Simulation summary

Calculations on zinc-blende Si0.5Ge0.5 in F-43m, #216 with PBE yield an average volume per atom of 22.1 Å³ per atom.
With PBE, we obtain for rock-salt SeSr in Fm-3m, #225 an average volume per atom of 31.1 Å³ per atom. As measured, SeSr (Fm-3m) has a volume of 30.23 Å³/atom (diffraction).
With PET-MAD-S 1.6 (machine-learned potential), we obtain for ordered TaGe0.5Si1.5 in P4mm, #99 an average volume per atom of 14.7 Å³ per atom.
Calculations on N4NbZr3 in Pm-3m, #221 with PET-OMat-S (machine-learned potential) yield an average volume per atom of 11.8 Å³ per atom.
With PBE, we obtain for fluorite-type Ga2Pt an average volume per atom of 18.1 Å³ per atom. In the lab, it shows a volume of 17.21 Å³/atom (diffraction).
Calculations on RuTaVW in F-43m, #216 with AM05 yield an average volume per atom of 14.8 Å³ per atom.
Calculations on rutile O2Os (-4.5% biaxial strain in the (110) plane) with PET-OMat-S (machine-learned potential) yield an average volume per atom of 10.3 Å³ per atom. In the lab, unstrained O2Os (P42/mnm) shows a volume of 10.75 Å³/atom (diffraction).
With PBEsol, we obtain for Ca2Pb in Fm-3m an average volume per atom of 35.6 Å³ per atom.
With MACE-MPA-0 (machine-learned potential), we obtain for Ni2Y in Fd-3m, #227 an average volume per atom of 15.5 Å³ per atom. As measured, Ni2Y (Fd-3m) has a volume of 15.26 Å³/atom (diffraction).
Calculations on Al2IrTi in I-4m2, #119 with SevenNet-0 (machine-learned potential) yield an average volume per atom of 14.9 Å³ per atom.
Calculations on MgAg2In in Fm-3m with PET-OMAD-S (machine-learned potential) yield an average volume per atom of 18.3 Å³ per atom.
Calculations on ordered Ge0.25Si0.75 in P-4m2, #115 with PBEsol yield an average volume per atom of 20.6 Å³ per atom.
With PET-OMAD-S (machine-learned potential), we obtain for YSi2 in P6/mmm an average volume per atom of 18.6 Å³ per atom. Experimentally, it has a volume of 17.53 Å³/atom (diffraction).
Calculations on Rh2Si2Y in I4/mmm, #139 with PBEsol yield an average volume per atom of 16.0 Å³ per atom.
Calculations on alpha-NiS in P63/mmc with PBE yield an average volume per atom of 13.4 Å³ per atom. In experiments on it, the volume is 13.71 Å³/atom (300 K, diffraction).
Calculations on CsO in P6_3/mmc, #194 with PET-OMAD-S (machine-learned potential) yield an average volume per atom of 24.2 Å³ per atom. In experiments on CsO (Immm), the volume is 26.11 Å³/atom (diffraction).
Calculations on body-centered cubic Li (-3% biaxial strain in the (001) plane) with WC yield an average volume per atom of 20.1 Å³ per atom. Measurements on unstrained Li (Im-3m) find a volume of 21.61 Å³/atom (293 K, diffraction).
Calculations on bcc Nb with PBEsol yield an average volume per atom of 17.5 Å³ per atom. Experiment gives it a volume of 17.98 Å³/atom (diffraction).
Calculations on PdSiW in F-43m, #216 with RPBE yield an average volume per atom of 17.4 Å³ per atom.
With rev-vdW-DF2, we obtain for TaNbRu2 in P4/mmm an average volume per atom of 15.8 Å³ per atom.
Calculations on AuZn2 in Fm-3m, #225 with PET-OMat-S (machine-learned potential) yield an average volume per atom of 19.1 Å³ per atom.
Calculations on AlBN2 in P3m1, #156 with PBEsol yield an average volume per atom of 8.2 Å³ per atom.
Calculations on Ti in P6/mmm (-1% uniaxial strain along [1-100]) with PET-OMAD-S (machine-learned potential) yield an average volume per atom of 16.4 Å³ per atom. As measured, unstrained Ti (P63/mmc) has a volume of 17.64 Å³/atom (diffraction).
With PBEsol, we obtain for ordered AlAs0.5P0.5 in P-4m2, #115 an average volume per atom of 21.7 Å³ per atom.